Computed values

PET-OMAD-S (machine-learned potential) run on monoclinic copper cadmium gallium sulfide (CuCdGaS3) (Cm, no. 8) finished: arithmetic mean of the Voigt and Reuss shear moduli = 25.81 GPa, VRH Young's modulus = 69.25 GPa, Poisson's ratio (Hill) = 0.342, polycrystalline longitudinal sound velocity = 4.788 km s⁻¹, shear sound speed (polycrystalline) = 2.348 km s⁻¹, θ_D^el = 288.2 K
r²SCAN run on triclinic In5SnSb3Te (P1, no. 1), uniaxial strain ε = -1.2% along [010] finished: V/N = 35.6 Å³ per atom
r2SCAN+D3(BJ) run on monoclinic ScOBr (C2/m, no. 12) finished: Br–neighbour distance averaged over the 2 closest atoms = 2.868 Å
PET-OMat-S (machine-learned potential) run on monoclinic wolframite-type CuWO4, biaxially strained by +1% in the (010) plane (remark: not the ground state; without LO-TO splitting) finished: highest Γ-point phonon frequency = 853 cm⁻¹; vs measured: unstrained CuWO4 (P-1): highest zone-centre phonon = 905.9 cm⁻¹ (single crystal, Raman scattering)
PBEsol run on tetragonal intermetallic PdCuGa2 (P4/mmm, no. 123) (remark: without LO-TO splitting) finished: highest Γ-point phonon frequency = 204 cm⁻¹
r2SCAN+rVV10 run on orthorhombic manganese rhenium gallium silicide (MnReGa2Si2) (Imma, no. 74) (remark: doubtful: it includes the strain energy of another functional's geometry) finished: enthalpy of mixing ΔH_mix from the P4/nmm end members ReGaSi and MnGaSi = 25.60 meV atom⁻¹
r²SCAN run on rhombohedral lanthanum indium telluride (LaInTe2) (R3m, no. 160), +2% axial strain along [11-20] at fixed cross-section finished: average nearest-neighbor distance ⟨d_NN⟩ = 3.281 Å, shortest Te nearest-neighbour distance = 3.218 Å, distance from tellurium to the furthest atom in its first coordination sphere = 3.658 Å
rSCAN run on tetragonal intermetallic Hf2NbZn (P4/mmm, no. 123) finished: V/N = 18.8 Å³ per atom
BEEF-vdW run on orthorhombic intermetallic V2Ru5Ir (Amm2, no. 38) finished: V/N = 13.9 Å³ per atom
PET-OMat-S (machine-learned potential) run on orthorhombic intermetallic VFeRhPt (Pmmm, no. 47), uniaxial strain ε = +0.5% along [001] finished: V/N = 13.6 Å³ per atom
optB86b-vdW run on CdHg3O4 (Pm) finished: calculated energy gap = 0.43 eV
r²SCAN run on cubic intermetallic NbPtCu4 (F-43m, no. 216), biaxially strained by +0.8% in the (110) plane finished: DOS within ~0.2 eV of E_F = 0.576 states/eV per atom, E(ε) − E(0) = 1.763 meV atom⁻¹, ⟨σ_∥⟩ (tension positive) = 2.705 GPa
rVV10 run on Ta2O5 (Pmmn), on the lattice of V2O5 finished: frequency of the lowest Γ-point optical mode (negative values denote imaginary frequencies) = 31.22 cm⁻¹
PBEsol run on rhombohedral Zn6HgS6Se (R3m, no. 160) finished: ΔE_f = -0.70 eV per atom
vdW-DF3-opt2 run on trigonal ZrTi2S5Se (P3m1, no. 156) finished: DOS within ~0.2 eV of E_F = 0.159 states/eV per atom
LDA run on rhombohedral ordered ScSe0.5S0.5 (R3m, no. 160) finished: DOS within ~0.4 eV of E_F = 0.365 states/eV per atom
GW (G0W0@r2SCAN) run on rhombohedral Mg2Cd5STe6 (R3m, no. 160), biaxially strained by +2.4% in the (0001) plane finished: calculated energy gap = 1.33 eV
PBEsol run on tetragonal intermetallic Ir4PdAuZn6 (I4/mmm, no. 139) finished: V/N = 13.7 Å³ per atom
HSE06 run on tetragonal intermetallic Zr6WPt (I4/mmm, no. 139) finished: frequency of the lowest Γ-point optical mode (negative values denote imaginary frequencies) = 103.5 cm⁻¹
HSE06 run on rhombohedral magnesium nickel arsenide (Mg2Ni3As) (R-3m, no. 166) finished: DOS within ~0.2 eV of E_F = 0.409 states/eV per atom
rigid-ion Morse (force field) run on calcium oxide (CaO), biaxially strained by +0.8% in the (111) plane finished: E(ε) − E(0) = 0.969 meV atom⁻¹, ⟨σ_∥⟩ (tension positive) = 1.413 GPa
HSE06 run on monoclinic Rb2YScSe3S (Pm, no. 6) finished: density ρ = 4.203 g cm⁻³, average nearest-neighbor distance ⟨d_NN⟩ = 2.883 Å, lattice parameter a = 7.071 Å, lattice parameter b = 4.085 Å, cell length c = 8.207 Å, lattice angle β of the conventional cell = 107.0 deg
MACE-MPA-0 (machine-learned potential) run on tetragonal cobalt aluminum germanide (Co4Al3Ge) (P4/mmm, no. 123), biaxially strained by -2% in the (001) plane (remark: without LO-TO splitting) finished: highest Γ-point phonon frequency = 377 cm⁻¹
optB88-vdW run on tetragonal InGa2P2As (I-4m2, no. 119), biaxially strained by +1.2% in the (001) plane finished: calculated smallest valence-to-conduction band gap at the same k-point = 0.361 eV